TiVSi₄ (Amm2, no. 38) by PET-OMat-S (machine-learned potential) -> bulk elastic modulus 142 GPa
LuPO₄ (P2₁/c, no. 14) by HSE06@PBE -> calculated min. direct gap 7.706 eV; vs observed: LuPO4 (I41/amd): band gap 8.27 eV (approximate)
Cu₇MnAs₄ (P4̄2m, no. 111), external pressure of 1 GPa by MACE-MPA-0 (machine-learned potential) -> volume per atom 16.4 A^3/atom
Ga₃NAs₂ (P3m1, no. 156), under uniaxial strain of -0.5% in the [0001] direction by MACE-MPA-0 (machine-learned potential) -> volume per atom 19.5 A^3/atom
B4 MgO by rigid-ion Morse (force field) -> second-order elastic constant C44 40.77 GPa, ν_VRH 0.388, longitudinal acoustic velocity (polycrystalline average) 7.413 km s⁻¹, shear sound speed (polycrystalline) 3.177 km s⁻¹, Debye temperature from elastic constants 466.2 K; vs observed: MgO (Fm-3m): transverse speed of sound 6.04 km/s (isotropic average); MgO (cubic, Fm-3m): Poisson's ratio 0.18, Debye temperature 950 K (single crystal); MgO (periclase, Fm-3m): longitudinal speed of sound 9.68 km/s
Ba₂Cd₂BiAsF₂ (P4mm, no. 99), +0.5% biaxial strain parallel to (001) by PET-MAD-S 1.6+D3(BJ) (machine-learned potential) -> volume per atom 24.7 A^3/atom
ZnHgSSe (P3m1, no. 156), external pressure of 1 GPa by DFT (PBE) -> volume per atom 24.8 A^3/atom
orthorhombic GeS (Pnma) by optB88-vdW (remark: doubtful) -> mh* (harmonic average over directions) 0.573 mₑ; vs observed: hole mass 1.59 m_e (orthorhombic layered, along b, 77 K, ARPES)